Within DFT (PBEsol), a (112̄0) slab of AuAg₃ [R3̄m] (4.3 Å slab) is found to have an E_vac − EF of 4.64 eV.

A (100) slab of CuVOTe [P4/nmm] (3.6 Å slab) was studied in DFT (PBEsol), where its E_vac − EF equals 3.92 eV.

A (111) slab of palladium (Pd) (6.7 Å slab) was studied in DFT (PBE), where its E_vac − EF equals 5.27 eV. Measurements on it find a work function of 5.55 eV ((111) face).

The (110) surface of SrPd2BiP [I4mm] (8.9 Å film) was studied in DFT-LDA (remark: doubtful: the cells may differ in a second way, such as a distortion that only some of them made, so their differences needn't come from the stated change), where its E_vac − EF equals 3.89 eV.

Within LAK, a (110) slab of calcium boride (CaB₆) [Pm3̄m] (14.6 Å slab) is found to have an E_vac − EF of 5.17 eV. When CaB6 (Pm-3m) is measured, the work function is 2.86 eV (thermionic emission).

A (100) slab of orthorhombic iridium monosilicide (8.4 Å slab) was studied in DFT (PBE), where its E_vac − EF equals 4.99 eV. As measured, IrSi (Pnma) has a work function of 5.08 eV (photoemission in UHV).

A (100) slab of Pt₂GeSi [Pmn2₁] (3.6 Å slab) was studied in DFT-LDA, where its E_vac − EF equals 5.08 eV.

Within DFT (PBEsol), a (101̄0) slab of hcp strontium [P6₃/mmc] (14.5 Å slab) is found to have an E_vac − EF of 2.58 eV. In experiments on Sr (Fm-3m), the work function is 2.7 eV (photoelectric, photocathode table).